At the GGA-PBEsol level, Cu (+2.25% (001) biaxial strain) shows an in-plane ρ0 × λ (⊥ c) of 6.534 10⁻¹⁶ Ω m², a ρ × λ parallel to the c axis of 6.669 10⁻¹⁶ Ω m², a strain energy of 3.307 meV per atom and a mean biaxial stress (tension positive) of 2.124 GPa.
According to GGA-PBEsol, Al2PAs (space group P-4m2) has a ρ of 3.069 g/cm^3, a mean distance to the closest neighbouring atom of 2.399 angstrom, a cell parameter a of 3.941 angstrom, a unit-cell parameter c of 5.570 angstrom and a ⟨d⟩ from the Al site to its 4 NNs of 2.413 angstrom.
According to GGA-PBEsol, wurtzite AlN (space group P63mc) (+3% uniaxial strain along [11-20]) has a volume per atom of 10.6 A^3/atom. In the lab, unstrained AlN (P63mc) shows a volume of 10.43 Å³/atom (diffraction).
At the r²SCAN level, YAlN2 (space group P3m1, no. 156) (-1.5% (0001) biaxial strain) shows an average electron effective mass of 0.26 m_e.
According to GGA-PBEsol, loellingite FeAs2 (uniaxially strained by +1.5% along [100]) has a cell parameter a of 5.330 angstrom, a b lattice parameter of 5.895 angstrom, a unit-cell parameter c of 2.828 angstrom, a ρ of 7.688 g/cm^3, a mean distance to the closest neighbouring atom of 2.332 angstrom and a shortest As–X distance (X in the first shell) of 2.332 angstrom. Experimentally, FeAs2 (Pnnm) has a = 5.291, b = 5.987, c = 2.88 Å (powder XRD, on the paper's own axes). Experimentally, unstrained FeAs2 (loellingite, Pnnm) has a density of 7.477 g/cm³ (X-ray density).
According to GGA-PBEsol, YScGaN3 (space group P3m1, no. 156) (-2.25% (0001) biaxial strain) has a cell parameter a of 3.158 angstrom, a unit-cell parameter c of 7.777 angstrom, a ρ of 6.071 g/cm^3, a mean distance to the closest neighbouring atom of 2.210 angstrom, a shortest Ga–X distance (X in the first shell) of 2.153 angstrom and a longest Ga–X distance (X = first-shell neighbor) of 2.181 angstrom.
At the BLYP level, double perovskite Ba2MgWO6 (space group Fm-3m, no. 225) (at 5 gigapascals) shows a volume per atom of 13.7 A^3/atom. In experiments on Ba2MgWO6 (Fm-3m) at ambient pressure, the volume is 13.32 Å³/atom (diffraction).
At the AM05 level, ordered In0.5Al0.5P0.5As0.5 (space group P3m1, no. 156) (+1.5% (0001) biaxial strain) shows a strain energy of 4.817 meV per atom and a mean biaxial stress (tension positive) of 2.121 GPa.
According to GGA-PBE, CaF2-type PtAl2 (+1.6% (110) biaxial strain) has a volume per atom of 17.7 A^3/atom. When unstrained PtAl2 (Fm-3m) is measured, the volume is 17.20 Å³/atom (diffraction).
At the AM05 level, WSi (space group P-6m2) shows a volume per atom of 14.6 A^3/atom.
At the vdW-DF2 level, Cu3Au-type ZrIr3 shows a volume per atom of 16.9 A^3/atom. As measured, it has a volume of 15.33 Å³/atom (diffraction).
According to SevenNet-0 (machine-learned potential), AlIn2N2P (space group I-4m2, no. 119) (remark: doubtful: it relaxed to a cell whose proportions differ from the given one's by over 8%) has a frequency of the lowest Γ-point optical mode (negative values denote imaginary frequencies) of 58.03 1/cm.